Computed values

GaAl2NP2 (space group Imm2) (at 3 GPa) was studied in GGA-PBEsol (remark: without LO-TO splitting), where its top zone-centre optical mode equals 714 1/cm.

Within PBEsol+D3, CsK$_{4}$CuO$_{2}$Se (space group P4/mmm) (+0.75% uniaxial strain along [001]) is found to have an atomic volume of 28.2 Å3/atom.

Within r2SCAN meta-GGA, GaAsO$_{3}$ (space group R3m) is found to have an atomic volume of 12.5 Å3/atom.

Within r2SCAN meta-GGA, K2InCoO4 (space group Cm) is found to have a largest normal-mode wavenumber at the simulation cell's Brillouin-zone center of 627.4 1/cm and a largest local magnetic moment (spin contribution) of 1.718 μ_B.

Within HSE06 hybrid DFT, LiSrP (space group P6$_{3}$/mmc) (on the lattice of LiSrAs) is found to have a strong-absorption onset (α = 10 μm⁻¹) of 2.996 eV, a reflectance at 589 nm of 25.10 %, a refractive index at 589 nm of 3.008, an extinction coefficient k at 589 nm of 0.005, a refractive index at 193 nm of 1.749 and an extinction coefficient k at 193 nm of 1.675.

ZnBiP (space group I212121) was studied in r2SCAN+SOC, where its formation energy per atom equals 0.05 eV/atom.

Within HISS, TiNbC$_{2}$ (space group P$\bar{6}$m2) is found to have an electronic DOS in a window of about ±0.2 eV centered on the Fermi energy of 0.216 states/eV per atom and a mean Fermi velocity ⟨v$_{F}$⟩ of 7.570 10⁵ m/s.

Within r2SCAN meta-GGA, Sr2LuWO6 (space group C2/m) (+4.5% shear strain between [100] and [010]) (remark: without LO-TO splitting) is found to have a top zone-centre optical mode of 810 1/cm.

PtAl (space group P4/nmm) was studied in PET-OMAD-S (machine-learned potential), where its relative energy E$_{rel}$ (reference: P213 structure) equals 103.5 meV per atom.

In the lab, CdHgO2 (C2/m) shows a volume of 15.04 Å³/atom (diffraction). CdHgO$_{2}$ (space group I$\bar{4}$2d) was studied in r2SCAN meta-GGA, where its atomic volume equals 17.0 Å3/atom.

Within r2SCAN meta-GGA, TiWCoCu (space group Pmmm) (+2% uniaxial strain along [001], other dimensions held) is found to have a lowest zone-centre optic mode frequency (negative when imaginary) of 133.8 1/cm.

Within PET-OMat-S (machine-learned potential), CaMgH$_{2}$N$_{2}$ (space group Pnnm) is found to have a bulk modulus B$_{0}$ of 88 GPa.

Within r2SCAN meta-GGA, Sc$_{4}$Pd$_{4}$AgAu$_{3}$ (space group Imm2) is found to have a mean interatomic distance between gold and its 10 nearest neighbouring atoms of 2.881 Å.

Within DFT-LDA, Si$_{3}$Ge$_{2}$Sn (space group I$\bar{4}$m2) (remark: doubtful: it includes the strain energy of another functional's geometry) is found to have a formation energy per atom of 0.07 eV/atom.

Within MACE-MPA-0 (machine-learned potential), Cs$_{3}$RbAu$_{2}$As$_{2}$ (space group Pm) (remark: doubtful: it relaxed to a cell whose proportions differ from the given one's by over 8%) is found to have an isotropic shear modulus μ (Hill approximation) of 4.49 GPa, an E$_{VRH}$ of 12.24 GPa, a Hill-averaged Poisson ratio of 0.364, a polycrystalline longitudinal elastic wave velocity v$_{l}$ of 1.934 km s⁻¹, an isotropic aggregate V$_{S}$ of 0.895 km s⁻¹ and a θ$_{D}$^el of 89.22 K.

Sr$_{4}$PbS$_{5}$ (space group I4/mmm) was studied in HSE06 hybrid DFT, where its theoretical direct band gap equals 2.016 eV.